First-principles data

r2SCAN gives Ca2Pb2Te3S [I4/mmm, tetragonal] an elastic Debye temperature of 217.0 K.

r2SCAN predicts that the (110) surface of Ti2WCu [P4/mmm] (4.5 Å film) has a density of states within about 0.2 eV of the Fermi level of 0.906 states/eV per atom.

r2SCAN gives the (10-11) surface plane of Pd2Te3 [R-3c, rhombohedral] (film 8.6 angstroms in thickness) a density of states within about 0.2 eV of the Fermi level of 0.512 states/eV per atom.

PBEsol predicts that Hg3CdTe4 [Pc, monoclinic] has a formation energy of -0.2 eV/atom.

SCAN+rVV10 gives the (11-20) surface plane of CaRu2O6 [P-31m, trigonal] (film 5.2 angstroms in thickness) a calculated band gap of 0.3 eV.

HSE06 gives the (010) surface of LuHOSe [P21/m] (5.8 Å film) a calculated band gap of 3.2 eV.

SG4 gives selenium at the bismuth position (3-fold site) in BiAt [C2/m, monoclinic] (1 out of 12) (remark: doubtful: it includes the strain energy of another functional's geometry) a substitution energy of -0.1 eV.

optPBE-vdW gives a neutral silicon antisite on the cobalt site (next to 8 Si) in MoCo3Si5 [I-4m2, tetragonal] (36-atom simulation cell, with respect to the elemental phases) (remark: doubtful: it includes the strain energy of another functional's geometry) a formation energy of 2.9 eV.

PBEsol predicts that the (010) surface plane of AgCdGaTe3 [Cm, monoclinic] (film 6.7 angstroms in thickness) has a calculated band gap of 1.0 eV.

PBEsol predicts that BeCdHg3S5 [P1, triclinic] has a calculated band gap of 0.5 eV.

r²SCAN+D3(BJ) predicts that Zr2SnTiTe8 [C2/m, monoclinic] has a volume of 31 Å³/atom.

r2SCAN gives a neutral Ti-on-Sn antisite in TiAu2Sn [P4/mmm] (32-atom cell) a mean outward shift of the defect site's first shell of neighbours of -0.090 Å and a largest shift of a host atom of 0.133 Å.

PBEsol predicts that the (100) surface plane of WCoPt2 [I4/mmm, tetragonal] (film 5.7 angstroms in thickness) has a surface energy of 3.0 J/m2.

MACE-MPA-0 (machine-learned potential) gives MoRh2Cu [I4/mmm, tetragonal] a shear modulus (Hill average) of 105.3 GPa, a Young's modulus (Hill average) of 276.1 GPa, an elastic constant C11 of 341.6 GPa, an elastic constant C12 of 207.7 GPa, an elastic constant C13 of 195.7 GPa and an elastic constant C33 of 306.8 GPa.

SevenNet-l3i5 (machine-learned potential) predicts that Ge2Si5 [C2/m, monoclinic] has a volume of 21 Å³/atom.

As measured, MgLa2RhO6 (P21/c) has a volume of 12.37 Å³/atom (diffraction). PET-OMat-S (machine-learned potential) gives MgLa2RhO6 [P2_1/c, monoclinic] a volume of 13 Å³/atom.

PBEsol predicts that the (100) surface plane of Nb8Au [I4/mmm, tetragonal] (film 9.7 angstroms in thickness) has a surface energy of 3.0 J/m2.

r²SCAN+D3(BJ) gives the (100) surface plane of ScHfIr2 [I4/mmm, tetragonal] (film 4.4 angstroms in thickness) a work function of 4.0 eV.

HSE06 predicts that bromine at the chlorine position in KClF2 [R-3m, rhombohedral] (1 out of 8) has a calculated widest gap near the Fermi level of 4.837 eV and a calculated gap between filled and empty levels of 4.837 eV.

LC-ωPBE predicts that a neutral cadmium-site vacancy (site 2 of 2) in Cd4HfSnO8 [P2/m, monoclinic] (simulation box of 28 atoms) (remark: doubtful) has a calculated widest gap near the Fermi level of 4.683 eV.

r2SCAN predicts that the (11-20) surface plane of Ga3AlN2P2 [R3m, rhombohedral] (film 7.0 angstroms in thickness) has an ionization energy of 5.5 eV.

LDA predicts that the (110) surface plane of c-boron monophosphide (film 4.8 angstroms in thickness) (remark: doubtful: it includes the strain energy of another functional's geometry) has a surface energy of 2.4 J/m2.

PET-OMat-S (machine-learned potential) gives the (101) surface plane of CaNi4Si2 [I4/mcm, tetragonal] (film 10.1 angstroms in thickness) (remark: doubtful: the cells may differ in a second way, such as a distortion that only some of them made, so their differences needn't come from the stated change) a surface energy of 1.5 J/m2.

LDA gives the (110) surface plane of α-PbO2-type tin(IV) oxide (film 3.7 angstroms in thickness) (remark: doubtful: it includes the strain energy of another functional's geometry) a surface energy of 1.4 J/m2.

r2SCAN predicts that the (110) surface plane of Ta3Mo [Fm-3m, cubic] (film 4.6 angstroms in thickness) has a density of states within about 0.2 eV of the Fermi level of 1.339 states/eV per atom.

LDA predicts that indium at the zinc position in MgZn2S3 [Cm, monoclinic] (1 out of 10) has a net spin moment of the cell of 0.917 μB and a largest spin moment on one atom of 0.279 μB.

r2SCAN predicts that Rh substituting for Mo in MoP2 [Cmc21] (1 in 12) (remark: doubtful: the average over energy may be far from the value at the Fermi level itself, and can even change the other way) has a density of states within about 0.4 eV of the Fermi level of 0.178 states/eV per atom.

HSE06 gives zirconium at the tantalum position in A15 Ta3Au (1 out of 24) (remark: doubtful: the average over energy may be far from the value at the Fermi level itself, and can even change the other way) a density of states within about 0.4 eV of the Fermi level of 0.880 states/eV per atom.

rMS-RPBEl gives the (010) surface of Ta5Pt [Cmmm] (13.5 Å film) a density of states within about 0.2 eV of the Fermi level of 1.000 states/eV per atom.

r2SCAN gives the (100) surface of CrRu3 [Imm2] (6.7 Å film) (remark: doubtful) a mean distance to the nearest neighbour of 2.566 Å.

rev-vdW-DF2 gives a neutral gallium-site vacancy in OsGa2 [Fddd, orthorhombic] (36-site supercell, μ_Ga at the Ga-rich limit) (remark: doubtful: it includes the strain energy of another functional's geometry) a formation energy of 2.4 eV.

r²SCAN+rVV10 predicts that lead at the sodium position in Fr2NaAlCl6 [Fm-3m, cubic] (1 out of 4) has a calculated widest gap near the Fermi level of 4.295 eV and a calculated gap between filled and empty levels of 0.000 eV.